First-principles data

PBE run on tetragonal TiRuPtAl (P4mm, no. 99) finished: calculated band gap = 0.00 eV
HSE06 run on eitelite Na2MgC2O6 finished: calculated band gap = 6.50 eV
PBEsol run on hexagonal Nb4TaN5 (P-6m2, no. 187), +2% [0001] uniaxial strain finished: calculated band gap = 0.00 eV
PBEsol run on orthorhombic TaWCr2P4 (Amm2, no. 38), +4.5% shear deformation between [100] and [010] finished: calculated band gap = 0.00 eV
PBE0 run on orthorhombic Ge2N2O (Cmc2_1, no. 36) finished: calculated band gap = 4.70 eV
PBEsol run on hexagonal Zr4CdAlC2 (P-6m2, no. 187) finished: calculated band gap = 0.00 eV
LDA run on trigonal W2Mo2S7Te (P3m1, no. 156), +2.25% (0001) biaxial strain finished: calculated band gap = 0.00 eV
PW91 run on rock-salt lithium chloride (Fm-3m, no. 225), under 6 GPa pressure finished: calculated band gap = 7.21 eV [measured: LiCl (rock salt, Fm-3m) at ambient pressure: band gap = 9.4 eV (mostly low-temperature values)]
PBE run on cubic Sr2ZnMoO6 (Fm-3m, no. 225), (110) biaxial strain, ε∥ = -3%, ε⊥ = 0 finished: calculated band gap = 1.91 eV [measured: unstrained Sr2ZnMoO6 (I4/m): band gap = 2.7 eV (powder, diffuse reflectance)]
HSE03 run on tetragonal BaSnO2 (P4mm, no. 99), -1.5% (001) biaxial strain finished: calculated band gap = 1.48 eV
HSE06 run on cubic ZrPtGe (F-43m, no. 216) finished: calculated band gap = 1.67 eV
LDA run on Mn2NiAuSb2 (R3m), at 6 GPa finished: calculated band gap = 0.00 eV
HSE06 run on monoclinic GeSi7 (Cm, no. 8) finished: calculated band gap = 1.11 eV
PBE run on fluorite-type cobalt disilicide (Fm-3m, no. 225), -0.5% [111] uniaxial strain finished: calculated band gap = 0.00 eV
r2SCAN run on cubic PtNiSi (F-43m, no. 216), under 10 GPa pressure finished: calculated band gap = 0.00 eV [measured: PtNiSi (P-62m) at ambient pressure: band gap = 0 eV (metallic, no gap)]
HSE06 run on cubic titanium nitride fluoride (F-43m, no. 216), in the HfNF lattice finished: calculated band gap = 2.80 eV
LAK run on monoclinic HfZr3N4 (C2/m, no. 12), -3% [100] uniaxial strain finished: calculated band gap = 0.00 eV
LAK run on trigonal TaWS3Se (P3m1, no. 156), +0.5% (0001) biaxial strain finished: calculated band gap = 0.00 eV
LDA run on monoclinic Co2Pd2Si3Ge (Pm, no. 6) finished: calculated band gap = 0.00 eV
r2SCAN+rVV10 run on trigonal SnNbS2Se2 (P3m1, no. 156), under 8 GPa pressure finished: calculated band gap = 0.00 eV
BLYP+D3(BJ) run on rhombohedral CuAg7O4 (R-3m, no. 166) (remark: doubtful: the gap is so narrow that the bands may be crossed or inverted) finished: calculated band gap = 0.07 eV
GW (G0W0 from PBE) run on trigonal ScInS3 (P3m1, no. 156) finished: calculated band gap = 2.63 eV
PBE0@PBE run on ilmenite-type MgGeO3 (R-3) finished: calculated band gap = 6.49 eV [measured: MgGeO3 (Pbca): optical gap = 5.68 eV (polycrystal, 295 K, diffuse reflectance)]
RPBE run on rhombohedral CuInHfTiO6 (R3, no. 146) finished: calculated band gap = 1.10 eV